Q: What does DFT (r2SCAN) give for CoPdSi (F4̄3m)?
A: The crystallographic density D_x is 7.896 g cm⁻³, the mean nearest-neighbour distance is 2.364 angstrom, the length of lattice vector a is 5.459 angstrom and the average of the 4 shortest interatomic distances from the Co site is 2.364 angstrom.

Task: estimate the MACE-MPA-0+D3(BJ) (machine-learned potential) result for BaSrCaS3 (C2/m).
Answer: polycrystalline transverse sound velocity 2.931 km s⁻¹ and Debye temperature from elastic constants 321.5 K

Q: What does DFT (r2SCAN) give for Ga₅NP₄ (R3m)?
A: The enthalpy of formation is -0.4 eV per atom.

Q: What does MACE-MPA-0 (machine-learned potential) give for LaCu2Ge2 (I4/mmm) (remark: without LO-TO splitting)?
A: The highest optical phonon frequency at Γ is 202 1/cm.

Q: What does PBEsol+DMFT give for Rh2Pt (Immm)?
A: The max. long-lived d moment (PM state) is 0.164 μ_B, the highest instantaneous on-site magnetic moment of the d electrons is 1.313 μ_B and the quasiparticle mass enhancement factor m*/m_b is 1.193.

Q: What does hybrid DFT (HSE06) give for Co₅Al₂In (I4/mmm) (remark: doubtful)?
A: The highest phonon frequency at q = 0 for the cell used in the calculation is 318.1 1/cm.

Task: estimate the hybrid DFT (HSE06) result for CsK2InCl4 (P2/m).
Answer: crystallographic density D_x 2.756 g cm⁻³, mean nearest-neighbour distance 3.216 angstrom, length of lattice vector a 7.997 angstrom, lattice constant b 4.621 angstrom, unit-cell edge length c 8.075 angstrom and conventional unit cell angle β 109.2 degrees

Q: What does SG4 give for In2Ga3As4Sb (R3m)?
A: The enthalpy of formation is -0.1 eV per atom.

Task: estimate the TPSS result for Zr₂Se (P6₃/mmc) (+0.5% biaxial strain in the (11-20) plane).
Answer: near-Fermi-level density of states (DOS, window half-width ≈ 0.2 eV) 0.534 states/eV per atom

Task: estimate the DFT-PBEsol result for SiSe₂ (I4̄2d) (at 6 GPa) (remark: without LO-TO splitting).
Answer: highest optical phonon frequency at Γ 459 1/cm
When SiSe2 (bulk chain structure of edge-sharing tetrahedra, Ibam) at ambient pressure is measured, the highest zone-centre phonon is 515 cm⁻¹ (Raman).

Q: What does DFT-PBEsol give for Cd₂CuZnO₄ (P4̄2m)?
A: The bulk modulus B is 73 GPa.

Q: What does hybrid DFT (HSE06) give for Cu3NiAl8 (Pm-3m) (on the lattice of NiPt3Al8) (remark: without LO-TO splitting)?
A: The highest optical phonon frequency at Γ is 294 1/cm.